Compound	Symmetry	Case	Functional	Theoretical electronic band gap [eV]	measured
Au2S	Pn-3m	-	HSE06+D3(BJ)	2.94	-
NaCl-type BaTe	-	-2% (001) biaxial strain	revPBE	1.30	-
AlInP₂	P4̄m2	+1.6% uniaxial strain parallel to [110]	HSE06	2.22	In0.5Al0.5P (zincblende random alloy, F-43m): smallest direct gap = 2.6 eV (film, low-temperature optical absorption)
LuC₂	I4/mmm	lattice fixed to that of YC₂	PBE	0.00	unstrained LuC2 (I4/mmm): band gap = 0 eV (a metal, no gap)
YRbS₂	R3̄m	-	HSE06	3.25	YRbS2 (R-3m): band gap = 4.04 eV (doped, band edge in photoluminescence excitation)
TiSi₂C₃	I4̄m2	+1% (001) biaxial strain	PBE	0.87	-
antiperovskite CdNi₃N	-	+2% (001) biaxial strain	PBEsol	0.00	-
ZrLi₂N₂	P3̄m1	-1% uniaxial strain parallel to [112̄0]	GW (G0W0 from PBEsol)	2.58	-
D019 AlTi₃	-	at 4.5 GPa	MS2	0.00	AlTi3 (P63/mmc) at ambient pressure: band gap = 0 eV (metallic, no gap)
ZnO	-	-	HSE06+D3(BJ)	2.51	band gap = 3.4 eV (0 K)
FeP₂	Pnnm	lattice fixed to that of RuP₂	PBEsol	0.28	unstrained FeP2 (Pnnm): band gap = 0.37 eV
RuTiCN	P3m1	lattice fixed to that of TiHfCN	r2SCAN	0.00	-
NaNbO2	P63/mmc	-	LAK	1.84	-
InP	-	-1% uniaxial strain parallel to [111]	HSE06	1.31	unstrained InP (F-43m): band gap = 1.29 eV (298 K)
BiMgIn	P4/nmm	-	MS2	0.00	-
AlInN₂	P3m1	-	PBE0@PBE	2.71	Al0.5In0.5N (alloy, wurtzite, P63mc): optical gap = 2.56 eV (film, sputtered on sapphire, degenerate n-type 10^20-10^21 cm-3, Burstein-Moss shifted)